Sc2Si3 in Fdd2, no. 43 was studied in hybrid DFT (HSE06), where its calculated band gap equals 0.00 eV. The (11-20) surface of PdPbF6 in R-3m (3.7 Å film) was studied in DFT (r2SCAN), where its calculated band gap equals 1.82 eV. Within DFT-PBEsol, a (110) slab of B1 AmP (slab thickness = 6.0 Å) is found to have a calculated band gap of 0.00 eV. The (001) surface of ScAu2Si in Cmcm (13.9 Å film) was studied in DFT (r2SCAN), where its calculated band gap equals 0.00 eV. NbS2 in R3m was studied in DFT (r2SCAN), where its calculated band gap equals 0.00 eV. In the lab, NbS2 (P63/mmc) shows a band gap of 0 eV (a metal, no gap). Within r2SCAN+D3(BJ), a (10-10) slab of BaPdO3 in P63mc, no. 186 (slab thickness = 14.7 Å) is found to have a calculated band gap of 1.74 eV. Within hybrid DFT (HSE06), a (110) slab of Sc2RuPd in P4/mmm, no. 123 (slab thickness = 4.6 Å) is found to have a calculated band gap of 0.00 eV. Within hybrid DFT (HSE06), Pt5Pd in P4/mmm, no. 123 is found to have a calculated band gap of 0.00 eV. A (100) slab of MnGaAl2 in I4/mmm, no. 139 (slab thickness = 5.6 Å) was studied in PBEsol+DMFT, where its calculated band gap equals 0.00 eV. Within hybrid DFT (HSE06), the (111) surface of La6NiSn2 in Fm-3m (17.6 Å film) is found to have a calculated band gap of 0.00 eV. Within PBEsol+D3(BJ), Ba2Ge2AsP3 in C2, no. 5 (remark: doubtful: the gap is so narrow that the bands may be crossed or inverted) is found to have a calculated band gap of 0.12 eV. A (110) film of ZrAuZn2 (about 9 Å thick) was studied in hybrid DFT (HSE06), where its calculated band gap equals 0.00 eV. Within DFT (r2SCAN), NbV3O8 in Pm, no. 6 is found to have a calculated band gap of 0.00 eV. A (11-20) slab of BaCdOPo in P63mc, no. 186 (slab thickness = 8.9 Å) was studied in hybrid DFT (HSE06), where its calculated band gap equals 2.45 eV. Within sX-LDA, a (010) slab of Ga2Al3AsSb4 in Cm, no. 8 (slab thickness = 6.4 Å) is found to have a calculated band gap of 0.47 eV. Within HSEsol, a (001) slab of MgYGe in I4/mmm, no. 139 (slab thickness = 22.7 Å) is found to have a calculated band gap of 0.00 eV.